C5H5CdIN6O (P21/c): theory against experiment

Volume
- calculated, r2SCAN+rVV10: 14 Å³/atom
- experiment: 14.42 Å³/atom (296 K, diffraction)